crystal	space group	system	method	result	expt.
ZnGe₂P₂	#1	-	r2SCAN meta-GGA	density ρ 4.41 g cm⁻³; E_coh 3.40 eV per atom	-
t-HfO₂	-	-	HSE06 hybrid DFT	theoretical smallest direct gap 6.45 eV	HfO2 (monoclinic, P21/c): smallest direct gap = 5.61 eV (powder, 300 K, diffuse reflectance)
Bi₂InAu₂	#186	spin polarisation off	r2SCAN meta-GGA	mean atomic volume 26.1 Å³ per atom	-
NaTl2Ag3S3	P63/mmc	-	r2SCAN+rVV10	density ρ 7.06 g cm⁻³; formation energy with respect to competing phases 25 meV per atom; E_coh 3.14 eV per atom	-
VMgCl₄	#10	-	r2SCAN linear response, Monte Carlo	Néel point calculated by the linear-response method 227 K	-
Rh₂UB₄	#71	spin polarisation off	r2SCAN meta-GGA	heat of formation -0.37 eV per atom	-
Pt₂LaKS₆	#12	-	r2SCAN meta-GGA	B0 25 GPa	-
Mn₄Sc₂SiP₂	#38	-	r2SCAN meta-GGA	mean atomic volume 14.9 Å³ per atom	-
Cu2MnO5	Cc	-	r2SCAN+U	max. atomic moment 2.38 μ_B; magnetization 0.00 T; ferromagnetic stabilization energy relative to the lowest competing magnetic order -39.6 meV per magnetic atom	-
Ni₅Cu₄O₉	#12	-	r2SCAN meta-GGA	heat of formation -0.97 eV per atom	-
PtNi₃MgGd	#160	-	r2SCAN+rVV10	magnetic moment 1.07 μB per atom	-
Ca2PbO4	Pbam	-	HSE06 hybrid DFT	theoretical smallest direct gap 3.07 eV	-
GeH₄	#166	-	r2SCAN+rVV10	mean atomic volume 9.1 Å³ per atom	-
NiCoTe2	P-3m1	no spin	r2SCAN meta-GGA	B0 112 GPa	-
In₂ZnTe₄	#227	-	HSE06+D3	heat of formation -0.35 eV per atom	-
CrCs₃Te₃	#193	-	r2SCAN meta-GGA	density ρ 4.21 g cm⁻³; formation energy with respect to competing phases 94 meV per atom; E_coh 2.66 eV per atom	-